First-principles data

* InAuI₄ (space group I-4): r2SCAN+rVV10 (remark: doubtful: it includes the strain energy of another functional's geometry) formation energy from the elements -0.61 eV/atom
* CaCl₄ (space group P-1): GGA-PBEsol one-third of the trace of the high-frequency dielectric tensor 3.890, directionally averaged long-wavelength refractive index 1.972
* Ni₈ReCr (space group P4/m): MACE-MPA-0 (machine-learned potential) B0 223 GPa
* chalcopyrite TlCuTe₂: r²SCAN near-Fermi-level density of states (DOS, window half-width ≈ 0.2 eV) 0.080 states/eV per atom
* Hf₂ScKO₆ (space group Imm2): SevenNet-0 (machine-learned potential) (remark: without LO-TO splitting) highest optical phonon frequency at Γ 778 1/cm
* Cu₅Pd₃ (space group Cmmm), uniaxially strained by +0.8% along [001]: r²SCAN (remark: doubtful) near-Fermi-level density of states (DOS, window half-width ≈ 0.2 eV) 0.376 states/eV per atom
* HfYB₄ (space group P6/mmm), 2/2 superlattice: rMS-RPBEl near-Fermi-level density of states (DOS, window half-width ≈ 0.4 eV) 0.222 states/eV per atom
* Cu₄PtTi (space group F-43m): r²SCAN cell parameter a 6.721 Å, D_calc 10.88 g/cm³, average nearest-neighbour interatomic distance 2.511 Å, distance from platinum to the closest atom in its first coordination shell 2.786 Å, longest center-to-vertex distance in the Pt coordination polyhedron 2.910 Å
* ordered In₀.₅Al₀.₅Sb (space group Pmn2₁): DFT-LDA V/N 30.9 Å³ per atom
* gray selenium, under biaxial strain of -1.5% in the (10-10) plane: r2SCAN+D3(BJ) lowest optical-branch frequency at the BZ center (negative for an imaginary mode) 107.7 1/cm
* ZnAu (space group I4₁/amd): HSE (remark: doubtful: it includes the strain energy of another functional's geometry) formation energy from the elements -0.25 eV/atom; vs measured: ZnAu (Pm-3m): formation enthalpy -46.1 kJ/mol (298 K)
* calcite-type sodium nitrate: GGA-PBEsol V/N 12.5 Å³ per atom; vs measured: volume 12.48 Å³/atom (293 K, diffraction)
* Ca3SiO (space group Imma), +2% biaxial strain in the (001) plane: GGA-PBEsol theoretical band-gap energy 0.00 eV; vs measured: unstrained Ca3SiO (Imma): band gap 0.87 eV (powder, diffuse reflectance)
* ordered Cd₀.₈Hg₀.₂S (space group I-4): GGA-PBEsol Debye characteristic temperature from elastic data 205.5 K
* InKCs₂Br₂Cl₂ (space group P2/m): r²SCAN (remark: doubtful: the cell and its end members may not have kept one structure) energy relative to the composition-weighted average of Cs₂KInBr₄ and Cs₂KInCl₄ in their P2/m forms 9.785 meV atom⁻¹
* 2H-tungsten diselenide (space group P6₃/mmc), uniaxially strained by -1% along [0001]: r2SCAN+rVV10 V/N 20.6 Å³ per atom; vs measured: unstrained WSe2 (P63/mmc): volume 20.15 Å³/atom (diffraction)